First-principles data

We ran PET-OMAD-S (machine-learned potential) on Si3C2Ge [I-4m2] and found that its volume is 13.2 Å^3/atom.

When ZnCd2WN4 [Pc] (+1.5% biaxial strain in the (001) plane, other dimensions held) is calculated with DFT-PBEsol, the hole conductivity effective mass (directional harmonic mean) is 1.253 m₀, the strain energy per atom is 5.643 meV/atom and the average in-plane stress (tensile positive) is 4.337 GPa.

We ran PET-OMAD-S (machine-learned potential) on ordered Sn0.5Ge0.5 [P6_3mc] and found that its aggregate shear-wave velocity VS is 2.088 km s⁻¹ and its Debye temperature (elastic) is 226.8 K.

When Bi2Te [P-3m1] is calculated with r²SCAN+D3(BJ)-ATM+SOC, the theoretical band gap is 0.00 eV.

We ran LDA (VWN) on HfTi2W3N6 [P3m1] and found that its theoretical band gap is 0.00 eV.

When ZrNiAl [P-62m] (+2% biaxial strain in the (11-20) plane) is calculated with DFT-PBE, the lattice constant a is 6.953 Å, the lattice constant c is 3.600 Å, the D_calc is 5.964 g/cm³, the mean nearest-neighbour (NN) spacing is 2.586 Å, the shortest center-to-vertex distance in the Al coordination polyhedron is 2.450 Å and the maximum distance from Al to its first-shell neighbors is 3.079 Å. Experimentally, unstrained ZrNiAl (P-62m) has a = 6.915 Å (X-ray diffraction).

We ran DFT-PBEsol on VNiAu [Imm2] and found that its D_calc is 12.80 g/cm³, its mean nearest-neighbour (NN) spacing is 2.573 Å, its lattice constant a is 2.724 Å, its unit-cell parameter b is 3.610 Å, its lattice constant c is 8.088 Å and its ⟨d⟩ from the Au site to its 12 NNs is 2.672 Å.

We ran DFT-PBE on GaAlAs2 [P3m1] (-1.6% biaxial strain in the (0001) plane) and found that its volume is 23.4 Å^3/atom.